DFT results

crystal & symmetry & system & theory & remark & calculated band gap [eV] & experiment \\
\hline
SnNF & F-43m, #216 & - & HSE06 & - & 1.29 & - \\
CdPbSeTe & R3m, #160 & - & vdW-DF & - & 0.33 & - \\
Mg3S2Se & I-4m2 & - & HSE06+D3(BJ) & - & 4.02 & - \\
ReO3-type tungstic oxide & - & - & GW (G₀W₀@PBE) & - & 1.08 & WO3 (P21/c): band gap 2.7 eV (n-type) \\
Zr2HfGeO8 & Cm & - & HSE06 & - & 5.26 & - \\
Co$_{2}$CaSe$_{4}$ & Fd-3m, #227 & - & PBEsol+U & - & 0.97 & - \\
HgZnMg$_{2}$STe$_{3}$ & Pmm2, #25 & (001) plane strained biaxially by +0.5% & HSE06@PBE & - & 1.34 & - \\
Ga$_{4}$NP$_{3}$ & P-4m2, #115 & - & LDA & - & 0.38 & - \\
SnO$_{2}$ (stannic oxide) & P4$_{2}$/nmc, #137 & - & HSE06@PBE & - & 2.43 & SnO2 (rutile, P42/mnm): band gap 3.5 eV \\
BiSbTa$_{2}$O$_{4}$S$_{4}$ & - & ultrathin sheet & LAK & - & 2.82 & - \\
AlCuPt & F-43m, #216 & - & r2SCAN+rVV10 & - & 0.00 & - \\
wurtzite gallium(III) nitride & P6$_{3}$mc, #186 & +1% (0001) biaxial strain, out-of-plane dimension fixed & HSE06@PBE & - & 3.06 & unstrained GaN (P63mc): band gap 3.45 eV (298 K, direct) \\
NbTiSi$_{2}$ & Cmmm, #65 & (001) plane strained biaxially by -1.2% & PBE+SOC & - & 0.00 & - \\
CaTiO$_{3}$ (calcium titanium oxide) & Pm-3m, #221 & in the unit cell of PbTiO$_{3}$ & GW (G₀W₀@LDA) & - & 3.28 & unstrained CaTiO3 (orthorhombic, Pnma): band gap 3.6 eV \\
NiPdGeSi & Pm, #6 & pressure: 9 GPa & LDA & - & 0.00 & - \\
AlGaIn₂N₄ & Pm & - & HSE06 & - & 1.97 & - \\
MoTiS$_{4}$ & P-6m2, #187 & +3% (0001) biaxial strain, out-of-plane dimension fixed & LDA & - & 0.00 & - \\
AlIn$_{4}$As$_{5}$ & R3m, #160 & shear strain of +4.5% between the [0001] and [1-100] directions & TPSS & doubtful: the gap is so narrow that the bands may be crossed or inverted & 0.08 & - \\
TaSr$_{2}$YO$_{6}$ & P4/mmm, #123 & pressure: 12 GPa & PBE & - & 0.53 & TaSr2YO6 (P21/c) at ambient pressure: band gap 4.7 eV (powder, diffuse reflectance) \\
Ga$_{4}$P$_{2}$AsSb & Cm, #8 & - & revPBE & doubtful: the gap is so narrow that the bands may be crossed or inverted & 0.13 & - \\
Al$_{2}$SeS & P3m1, #156 & (0001) plane strained biaxially by +0.8% & HSE06 & - & 1.95 & - \\
BiV$_{6}$Sb & P-6m2, #187 & - & rSCAN & - & 0.00 & - \\
CuGaO2 & Cmc21 & +1.6% uniaxial strain along [001] & r2SCAN & - & 0.00 & unstrained CuGaO2 (delafossite): optical gap 3.6 eV (direct absorption edge) \\
ZnCdO$_{2}$ & P3m1, #156 & - & PBEsol0 & - & 2.07 & - \\
zincblende SiGe & - & +2.4% (110) biaxial strain, out-of-plane dimension fixed & HSE06 & - & 1.03 & Si0.5Ge0.5 (alloy, amorphous): optical gap 1.43 eV (film, hydrogenated a-Si,Ge:H, about 50 at.% Ge, magnetron sputtered, Tauc plot) \\
AgBi2S3Br & P21/m & -2.4% uniaxial strain along [100] & HSE06 & - & 1.29 & - \\
SnGeSi$_{6}$ & P-42m, #111 & pressure: 6 GPa & LDA & - & 0.00 & - \\
Ta5NbN3 & Cm & - & LAK & - & 0.00 & - \\
Lu$_{2}$O$_{3}$ (lutetium(III) oxide) & P-3m1, #164 & - & PBE0@PBE & - & 7.06 & Lu2O3 (cubic, Ia-3): band gap 5.8 eV \\
NbWAl10 & P312 & -1.5% biaxial strain in the (0001) plane & revTPSS & - & 0.00 & - \\
NiCoHfSi$_{2}$ & I-4m2, #119 & (100) plane strained biaxially by +0.75% & LDA & - & 0.00 & - \\
Cu$_{2}$KPBr & I4mm, #107 & pressure: 2 GPa & LAK & - & 0.00 & - \\